tetragonal Rh2NdGe2 (I4/mmm); hybrid DFT (HSE06); theoretical E_gap 0.00 eV
tetragonal Al3AgNi2 (P4/mmm); DFT (PBEsol); theoretical E_gap 0.00 eV
(001)-oriented tetragonal Cu8Cr surface (I4/mmm), slab thickness = 7.3 Å; hybrid DFT (HSE06); theoretical E_gap 0.00 eV
Al2B6P2Sb5As (Cm); DFT (PBEsol); theoretical E_gap 0.00 eV
(100)-oriented tetragonal Zn2Ag2Sr surface (P4/nmm), slab thickness = 8.9 Å; HISS; theoretical E_gap 0.00 eV
(001)-oriented orthorhombic Nb2B3 surface (Cmcm), slab thickness = 7.8 Å; HSE12s; theoretical E_gap 0.00 eV
(110)-oriented anatase-type TaNO surface, slab thickness = 9.7 Å; HSEsol+SOC; theoretical E_gap 3.13 eV [lab value: bulk TaNO (P21/c): band gap 2.5 eV]
rhombohedral Ta3HfSb4 (R3); HISS; theoretical E_gap 0.00 eV
(10-10)-oriented hexagonal AlHf2B6 surface (P6/mmm), slab thickness = 9.2 Å; hybrid DFT (HSE06); theoretical E_gap 0.00 eV
PtBi2 (Pnnm), (110) surface, 8.6 Å film; DFT (LDA); theoretical E_gap 0.00 eV [lab value: bulk PtBi2 (Pa-3): band gap 0 eV (a metal, no gap)]
(110)-oriented tetragonal Zn3FeSc4 surface (P4/mmm), slab thickness = 9.1 Å; DFT (r2SCAN); theoretical E_gap 0.00 eV
InAl4As2Sb3 (Cm); DFT (LDA); theoretical E_gap 0.76 eV
cubic Lu4CO3 (Pm-3m); WC; theoretical E_gap 0.00 eV
AuTa, (101)-cut slab, ~12 Å slab cut parallel to the {111} planes of the cubic parent structure; HISS; theoretical E_gap 0.00 eV
Rh8Al (I4/mmm), (110) surface, 11.3 Å film; DFT (r2SCAN); theoretical E_gap 0.00 eV
(11-20)-oriented rhombohedral CuK4RbSb2 surface (R-3m), slab thickness = 11.8 Å; hybrid DFT (HSE06); theoretical E_gap 0.78 eV
orthorhombic Cr2Se2ClI (Pmm2); HSEsol; theoretical E_gap 0.87 eV
Zr4IrRh2Co (Pm); r2SCAN+rVV10; theoretical E_gap 0.00 eV
orthorhombic MoWS3Se (Pmn21); r2SCAN+rVV10; theoretical E_gap 1.07 eV
(100)-oriented tetragonal AgLi2AsS4 surface (I-42m), slab thickness = 13.9 Å; hybrid DFT (HSE06); theoretical E_gap 2.17 eV
monoclinic Zr2S3Se (C2/m), 2D form, 1L; HSE06+D3; theoretical E_gap 1.67 eV
A15 Cr3Ge; DFT (PBEsol); theoretical E_gap 0.00 eV [lab value: band gap 0 eV (A15, a metal, no gap)]
orthorhombic Sc3As2Se (Immm); hybrid DFT (HSE06); theoretical E_gap 0.00 eV
(100)-oriented tetragonal Ir2ErSi2 surface (I4/mmm), slab thickness = 4.0 Å; DFT (PBEsol); theoretical E_gap 0.00 eV
cubic Mn6GeSn (Pm-3); DFT (r2SCAN); theoretical E_gap 0.00 eV
(001)-oriented orthorhombic CoGe surface (Pnma), slab thickness = 6.0 Å; hybrid DFT (HSE06); theoretical E_gap 0.00 eV [lab value: bulk CoGe (P213): band gap 0 eV (metallic, no gap)]
(100)-oriented orthorhombic CoLuH3 surface (Cmcm), slab thickness = 7.1 Å; DFT (r2SCAN); theoretical E_gap 0.37 eV
(001)-oriented tetragonal Fe2Ge surface (I4/mmm), slab thickness = 11.6 Å; DFT (r2SCAN); theoretical E_gap 0.00 eV
cubic InTa3 (Pm-3n); DFT (r2SCAN); theoretical E_gap 0.00 eV
LiLuTe2 (P-3m1); optB88-vdW; theoretical E_gap 0.99 eV
TaMoS4 (Pc), sheet, 1 layer; HSE06+D3(BJ); theoretical E_gap 0.00 eV
(010)-oriented monoclinic SnCdO3 surface (P21/m), slab thickness = 6.5 Å; hybrid DFT (HSE06); theoretical E_gap 2.51 eV [lab value: bulk SnCdO3 (Pnma): band gap 3.0 eV (powder)]